Simulation summary

compound; space group; system; method; remark; result; observed
monoclinic Mg4CdCuO6; P2/m; neutral vacancy on the O sublattice (site 4 of 4), 24 atoms/cell; PBEsol0; doubtful; "calculated largest energy gap near the Fermi level 0.530 eV; calculated HOMO-LUMO energy gap ΔEHL 0.000 eV; total spin moment ms of the cell 0.250 Bohr magnetons; maximum local spin moment 0.114 Bohr magnetons"; -
monoclinic Ga2BP3; Pm; Ga-site Zn (site 4 of 4), 1/8 substitution; GGA-PBE; -; "calculated largest energy gap near the Fermi level 0.492 eV; calculated HOMO-LUMO energy gap ΔEHL 0.000 eV"; -
triclinic Mg2B2O5; -; -; GGA-PBE; -; "calculated largest energy gap near the Fermi level 5.114 eV; calculated HOMO-LUMO energy gap ΔEHL 5.114 eV"; -
PbCl2-type ThS2; -; -; PBE0; -; "calculated largest energy gap near the Fermi level 2.527 eV; calculated HOMO-LUMO energy gap ΔEHL 2.527 eV"; -
MgO; -; neutral H interstitial defect, 32 atoms/cell; HSE06@PBE; doubtful; calculated largest energy gap near the Fermi level 2.464 eV; undoped MgO (NaCl type, Fm-3m): band gap 8.0 eV
H3AlS3; P212121; neutral S vacancy (site 1 of 3), 28-atom cell; GGA-PBE; -; "calculated largest energy gap near the Fermi level 2.817 eV; calculated HOMO-LUMO energy gap ΔEHL 2.817 eV"; -
W2SeTe3; P3m1; -; LDA; -; "calculated largest energy gap near the Fermi level 0.732 eV; calculated HOMO-LUMO energy gap ΔEHL 0.732 eV"; -
trigonal AlBNP; P3m1; neutral vacancy on the B sublattice, 36 atoms/cell; PBE+D3(BJ); doubtful; calculated largest energy gap near the Fermi level 0.302 eV; -
orthorhombic ZrO2; Ccce; Zr-site Bi, doped at 1 in 8, biaxially strained by +2% in the (110) plane; LDA; -; "calculated largest energy gap near the Fermi level 2.968 eV; calculated HOMO-LUMO energy gap ΔEHL 0.075 eV"; undoped ZrO2 (P21/c): band gap 5.5 eV
tetragonal ordered Ge0.5Si2.5N4; I-4; neutral N interstitial, 28 atoms/cell; r2SCAN+D3(BJ)-ATM; -; "calculated largest energy gap near the Fermi level 1.217 eV; calculated HOMO-LUMO energy gap ΔEHL 1.169 eV"; -
rhombohedral Sc2ZnGeO6; R3; neutral Zn antisite on the Sc site (site 1 of 2), 40 atoms/cell; GGA-PBE; -; "calculated largest energy gap near the Fermi level 3.067 eV; calculated HOMO-LUMO energy gap ΔEHL 0.000 eV"; -
hexagonal BaTiO3; P63/mmc; -; PBE0; -; "calculated largest energy gap near the Fermi level 3.935 eV; calculated HOMO-LUMO energy gap ΔEHL 3.935 eV"; BaTiO3 (P4mm): band gap 3.23 eV
monoclinic LiBO2; P2_1/c; neutral vacancy on the O sublattice (4-fold site), 32 atoms/cell; WC; -; "calculated largest energy gap near the Fermi level 2.913 eV; calculated HOMO-LUMO energy gap ΔEHL 2.913 eV"; undoped LiBO2 (P21/c): optical gap 7.56 eV (vacuum-UV transmission cutoff)
tetragonal ordered Si0.75Sn0.25; P-4m2; ε_biaxial = +1.6%, strain plane (001); HSE06@PBE; -; "calculated largest energy gap near the Fermi level 0.890 eV; calculated HOMO-LUMO energy gap ΔEHL 0.890 eV"; -
orthorhombic WSeTe; Pnnm; Te-site Bi, 1/8 substitution; LDA; -; "calculated largest energy gap near the Fermi level 0.518 eV; calculated HOMO-LUMO energy gap ΔEHL 0.000 eV"; -
monoclinic Ga6TeSe5; Cm; neutral Se antisite on the Ga site (site 6 of 6), 36 atoms/cell; r2SCAN+rVV10; -; "calculated largest energy gap near the Fermi level 0.736 eV; calculated HOMO-LUMO energy gap ΔEHL 0.000 eV"; -